Simulation summary

formula & space group & system & method & result & experimental value \\
\hline
In6WO12 & R-3 & compare: mixture & GGA-PBEsol & volume in PBEsol 12.32 Å³ per atom; formation energy in PBEsol -1.750 eV per atom & volume 12.19 Å³/atom (diffraction) \\
AuSi (gold silicide) & Cmcm & compare: mixture & GGA-PBEsol & volume in PBEsol 21.73 Å³ per atom; formation energy in PBEsol -0.054 eV per atom & - \\
TiNb12Sn3 & Pmmm & compare: mixture & GGA-PBEsol & volume in PBEsol 17.99 Å³ per atom; formation energy in PBEsol -0.176 eV per atom & - \\
Ge6 In1 Te8 & R$\bar{3}$ & compare: mixture & GGA-PBEsol & volume in PBEsol 28.68 Å³ per atom; formation energy in PBEsol -0.029 eV per atom & - \\
NaTa$_3$N$_5$ (sodium tantalum nitride) & Cmcm & compare: mixture & GGA-PBEsol & volume in PBEsol 11.62 Å³ per atom; formation energy in PBEsol -1.071 eV per atom & volume 11.69 Å³/atom (diffraction) \\
intermetallic Ce$_4$Ni$_3$Pt & Pmm2 & compare: mixture & GGA-PBEsol & volume in PBEsol 20.16 Å³ per atom; formation energy in PBEsol -0.404 eV per atom; largest moment on an atom in PBEsol 0.11 μB & - \\
β-lutetium borate & - & compare: structure & GGA-PBEsol & volume in PBEsol 11.19 Å³ per atom; formation energy in PBEsol -3.116 eV per atom & volume 11.31 Å³/atom (diffraction) \\
Sc$_3$RhSi$_3$ (scandium rhodium silicide) & Pnma & compare: mixture & GGA-PBEsol & volume in PBEsol 16.71 Å³ per atom; formation energy in PBEsol -1.030 eV per atom; largest moment on an atom in PBEsol 0.00 μB & - \\